zinc-blende BP (F-43m) was studied in r²SCAN, where its 1/α at 30.4 nm (TDDFT) equals 80.7 nm, its 1/α at 58.4 nm (TDDFT) equals 12.9 nm, its reflectivity at 30.4 nm (TDDFT) equals 0.61 % and its reflectivity at 58.4 nm (TDDFT) equals 28.2 %. Within r²SCAN+U, FeSc₃O₆ (Ia3̄) is found to have a maximum local magnetic moment of 4.05 Bohr magnetons, a magnetic polarization J of 0.00 T and an E(lowest non-FM order) − E(FM) of -4.3 meV per magnetic atom. Within DD-RSH-CAM with spin-orbit coupling, RhBO₃ (Cmcm) is found to have a calculated lowest direct band-to-band transition energy minus band gap in DD-RSH-CAM of 0.28 eV. LiNbO3-type MnTiO₃ was studied in r²SCAN+U, where its atomic volume equals 10.8 Å^3/atom. When MnTiO3 (R-3) is measured, the volume is 10.89 Å³/atom (diffraction). YV(BO₃)₂ (R3̄) (temperature: 300) was studied in Boltzmann equation in the hybrid HSE06 (remark: without scattering by spins), where its average κ_L at room temperature (HSE06, BTE) equals 10.38 W/(m·K), its lattice contribution to the thermal conductivity at room temperature, minimized over direction (Boltzmann equation, HSE06 hybrid functional) equals 9.47 W/(m·K) and its anisotropy factor κ_lat(max)/κ_lat(min) at room temperature from the BTE with the HSE06 hybrid functional equals 1.14. Within r²SCAN, Zn(NH₂)F (Pna2₁) is found to have a magnetic moment per atom of 0.00 Bohr magnetons per atom. The (101) surface of MoSi2 (Fddd) was studied in r²SCAN, where its work function φ equals 4.88 eV. Measurements on MoSi2 (I4/mmm) find a work function of 4.73 eV. BaMgNiP₂O₈ (R3) (temperature: 300) was studied in Boltzmann equation in PET-OMat, on a structure that the potential relaxed and DFT didn't, where its off-diagonal share of the lattice thermal conductivity at room temperature in an MLIP-based BTE calculation equals 9.70 %, its τ_4ph⁻¹/τ_tot⁻¹ for heat-carrying phonons at room temperature (machine-learned potential, Boltzmann equation) equals 6.4 %, its mean free path above which phonons carry half of the heat at room temperature (Boltzmann transport, machine-learned potential) equals 9.4 nm, its phonon thermal conductivity along a at room temperature from the BTE with MLIP force constants equals 3.43 W/(m·K), its b-axis lattice thermal conductivity at room temperature (machine-learned interatomic potential, phonon BTE) equals 3.43 W/(m·K) and its phonon thermal conductivity along the c axis at room temperature from the BTE with an ML potential equals 1.31 W/(m·K).